First-principles data

1. Ni2Ge in P6_3/mmc, at a pressure of 3 GPa: DFT (r2SCAN) cell length a 3.963 Å, unit cell dimension c 5.004 Å, theoretical density 9.271 g/cm3, average nearest-neighbor distance ⟨dNN⟩ 2.359 Å, minimum distance from Ni to its nearest neighbors 2.288 Å, distance from Ni to its farthest first-shell neighbor 2.608 Å; vs expt.: Ni2Ge (B8_1, P63/mmc) at ambient pressure: a = 3.934, c = 5.056 Å
2. ordered GeSe0.5Te0.5, 2D form, +2% in-plane uniaxial strain perpendicular to the shortest lattice vector, other dimensions fixed: PBE0@PBE theoretical band gap 1.72 eV
3. ordered W0.5Mo0.5Se2, 2D form, isotropic in-plane strain of +1.6%: DFT (r2SCAN) E_vac − E_CBM 4.09 eV
4. ordered Al0.75In0.25 in I4/mmm, -1% isotropic strain within the (001) plane: DFT-LDA (remark: doubtful: the k-mesh, or the interpolation on it, may be too coarse) lowest optical phonon frequency at Γ (imaginary shown as negative) 115.9 1/cm
5. ordered W0.5Mo0.5SeTe in P-6m2: DFT-LDA (remark: doubtful: it includes the strain energy of another functional's geometry) formation enthalpy -0.41 eV/atom
6. HfZrO4 in I-4m2: PBE0@PBE theoretical band gap 6.75 eV
7. Co4AlSi in P-6m2: SevenNet-0 (machine-learned potential) formation enthalpy -0.36 eV/atom
8. K2GeAs2 in Ibam, +3% equibiaxial strain in (001), other strain components zero: DFT (PBEsol) directional harmonic mean hole mass ⟨1/mh*⟩⁻¹ 0.997 m0, strain energy per atom 6.882 meV/atom, direction-averaged in-plane stress σip (positive for tension) 1.279 GPa
9. Ni4HfZrSi4 in Cmmm, +0.5% uniaxial strain along [010]: DFT (PBEsol) volume per atom 13.3 Å3/atom
10. CrNiC2O6 in R-3: PET-OMat-S (machine-learned potential) (remark: without LO-TO splitting) ω_max(Γ) 1378 1/cm
11. antiperovskite Sc3AlC in Pm-3m: DFT (PBE) formation enthalpy -0.64 eV/atom
12. TiTa2Ni3 in P-3: DFT (PBE) volume per atom 14.1 Å3/atom
13. 2H-AgInO2 in P6_3/mmc: MACE-MPA-0 (machine-learned potential) volume per atom 15.6 Å3/atom; vs expt.: AgInO2 (R-3m): volume 14.63 Å³/atom (diffraction)
14. Zr11VO24 in Pmm2, +3% biaxial strain in the (001) plane, other dimensions held: DFT (PBE) largest local spin magnetic moment μ_spin 0.729 μB, strain energy per atom 31.93 meV/atom, direction-averaged in-plane stress σip (positive for tension) 13.93 GPa
15. AlAgCu in Imma: EAM (force field) lowest optical phonon frequency at Γ (imaginary shown as negative) -79.99 1/cm
16. ordered Hf0.5Ti0.5O2 in Pmc2_1, -0.75% isotropic strain within the (100) plane: DFT (PBEsol) εs 16.7; vs expt.: unstrained Hf0.5Ti0.5O2 (phase not stated): static permittivity 34.6 (ceramic, furnace-cooled (low) form)
17. TaMn4Al8 in I4/mmm: BLYP average DOS within approximately ±0.4 eV of the Fermi level 0.798 states/eV per atom
18. Hf2ZrNbO8 in Pmm2, +1.2% isotropic strain within the (010) plane: DFT (PBE) strain energy per atom 2.499 meV/atom, direction-averaged in-plane stress σip (positive for tension) 2.911 GPa
19. antifluorite Mg2Sn in Fm-3m: DFT (PBEsol) volume per atom 25.5 Å3/atom; vs expt.: volume 25.73 Å³/atom (diffraction)
20. MgZnO2 in R-3m: DFT (r2SCAN) energy relative to the P4mm phase -0.29 meV/atom
21. ordered Hf0.75Zr0.25O2 in P1, +0.5% isotropic strain within the (001) plane: DFT (PBEsol) distance from Hf to its farthest first-shell neighbor 2.230 Å, (001) out-of-plane strain -0.350 %
22. Na2Cd3Te4 in P-43m: HSE06@PBE theoretical Eg^dir 1.661 eV
23. Co4ZnPb in P-6m2: DFT (r2SCAN) theoretical band gap 0.00 eV
24. BaI2 in P-62m: DFT (PBEsol) bulk elastic modulus 26 GPa
25. ZnMnTe2 in Cm: DFT (PBEsol) formation enthalpy -0.15 eV/atom
26. ZrVC2 in R-3m, -1.2% uniaxial strain along [11-20]: PET-OMAD-S (machine-learned potential) volume per atom 10.5 Å3/atom
27. PbSnSSe in R3m: DFT (PBE) formation enthalpy -0.49 eV/atom
28. ordered InP0.5As0.5 in P-4m2, at a pressure of 1 GPa: hybrid DFT (HSE06) theoretical Eg^dir 0.538 eV
29. rock-salt SrTe in Fm-3m, -1.6% biaxial strain in the (001) plane: DFT (PBEsol) theoretical Eg^dir 2.200 eV; vs expt.: unstrained SrTe (Fm-3m): smallest direct gap 3.6 eV (optical spectroscopy)
30. ordered Hg0.25Mg0.75S0.75Se0.25 in P3m1, at the lattice parameters of HgCd3S3Se: DFT (PBE) ΘD (elastic) 257.0 K
31. Sn2GePb in P3m1: PET-OMAD-S (machine-learned potential) bulk elastic modulus 40 GPa
32. MgSn2GeO4 in Cm: rev-vdW-DF2 cell length a 4.824 Å, b 4.491 Å, unit cell dimension c 11.45 Å, theoretical density 5.415 g/cm3, average nearest-neighbor distance ⟨dNN⟩ 2.026 Å, β angle of the conventional unit cell 99.94 deg